* Al$_3$NAs$_2$ (space group #156): PBEsol cell volume per atom 18.3 Å³ per atom
* InAl2P3 (space group I-4m2): GW (G₀W₀@PBEsol) calculated smallest valence-to-conduction band gap at the same k-point 2.476 eV
* Si3Ge3N8 (space group Pm), -2.25% biaxial strain in the (001) plane, other dimensions held: PBE (remark: doubtful: it includes the strain energy of another functional's geometry) strain energy 36.10 meV per atom
* ordered W$_{0.5}$Mo$_{0.5}$Se$_2$ (space group #187), -1.6% biaxial strain parallel to (0001): vdW-DF calculated smallest valence-to-conduction band gap at the same k-point 1.501 eV [measured: unstrained W0.5Mo0.5Se2 (alloy, P63/mmc): smallest direct gap 1.56 eV (optical absorption at room temperature)]
* ordered Na$_{0.5}$Li$_{0.5}$S (space group #194): HSEsol calculated smallest valence-to-conduction band gap at the same k-point 2.460 eV
* ordered Ge$_{0.5}$Si$_{2.5}$N$_4$ (space group #82), +2.25% (100) biaxial strain, out-of-plane dimension fixed: PET-MAD-S 1.6 (machine-learned potential) strain energy 17.11 meV per atom, average in-plane normal stress (+ tensile, − compressive) 11.95 GPa
* PdNiGe$_2$ (space group #31): PBE a-axis length 3.554 Å, b 5.629 Å, unit cell dimension c 6.098 Å, density ρ 8.450 g/cm³, mean nearest-neighbour distance 2.440 Å, smallest first-neighbour distance of palladium 2.430 Å
* B2 TiRu: AM05+SOC D(E) averaged from about 0.2 eV below to about 0.2 eV above E$_F$ 0.251 states/eV per atom, average Fermi velocity 7.053 10⁵ m/s